Computed values

KTaSeF4 (Cmc21) was studied in HSE06 hybrid DFT, where its calculated direct band gap equals 4.33 eV. Within r2SCAN meta-GGA, BaNF (C2/m) is found to have an E_f of -2.38 eV/atom. Within r2SCAN meta-GGA, Os2YSiC (Cmcm) is found to have an E_f of -0.59 eV/atom. Na5Ir2HF12 (C2) was studied in DFT (PBEsol), where its E_f equals -2.04 eV/atom. Within r2SCAN meta-GGA, SrAu intermetallic (Cmcm) is found to have an E_f of -0.82 eV/atom. Within r2SCAN+rVV10, Nb5As2I8 (C2/m) (remark: the magnetic order is undecided) is found to have a magnetic moment per atom of 0.07 Bohr magnetons per atom. ZnIBr (I212121) was studied in r2SCAN+rVV10, where its mean atomic volume equals 32.8 A^3/atom. Within r2SCAN meta-GGA, Mg2HgF6 (magnesium mercury fluoride) (P-31m) is found to have an E_f of -3.06 eV/atom. Within Boltzmann equation in PET-OMat, on a structure that the potential relaxed and DFT didn't, AgTbTe2 (silver terbium telluride) (P21212) (temperature: 300) is found to have a direction-averaged lattice thermal conductivity at 300 K from the phonon BTE with a machine-learning interatomic potential of 0.60 W/m·K, a MLIP-BTE lattice thermal conductivity κL in the best-conducting direction at 300 K of 0.63 W/m·K, a smallest principal value of the MLIP-based BTE lattice thermal conductivity tensor at 300 K of 0.55 W/m·K, a lattice thermal conductivity anisotropy ratio κ_max/κ_min at 300 K (BTE, machine-learned potential) of 1.14, an isotropic average of κl at 300 K in the absence of isotopic disorder (MLFF-based Boltzmann transport calculation) of 0.60 W/m·K and an average phonon linewidth-to-frequency ratio at 300 K from the Boltzmann transport equation with a machine-learned interatomic potential of 6.7 %. Tl4KSe2I (I4/mcm) was studied in HSE06 hybrid DFT, where its calculated band-gap energy equals 0.68 eV. Within r2SCAN meta-GGA, ThPb intermetallic (Fm-3m) is found to have a mean atomic volume of 34.0 A^3/atom. In experiments on ThPb (I41/amd), the volume is 29.15 Å³/atom (diffraction). Within r2SCAN meta-GGA, Mg6HfAlB4 (P-6m2) is found to have a density of 3.53 g/cm^3, an energy relative to competing phases of 48 meV per atom, an atomisation energy per atom of 4.02 eV/atom and a D(EF) of 0.28 per eV per atom. Within r2SCAN+rVV10, LiVWO6 (lithium vanadium tungsten oxide) (Cm) is found to have a calculated band-gap energy of 3.17 eV. NaHfS2 (sodium hafnium sulfide) (R-3m) was studied in r2SCAN meta-GGA, where its density equals 5.69 g/cm^3, its energy relative to competing phases equals 37 meV per atom and its D(EF) equals 0.32 per eV per atom. KRh2P2 (potassium rhodium phosphide) (I4/mmm) was studied in DFT (PBEsol), where its calculated band-gap energy equals 0.00 eV. Cd2RuC6N6 (P-31m) was studied in r2SCAN+rVV10, where its E_f equals 0.12 eV/atom.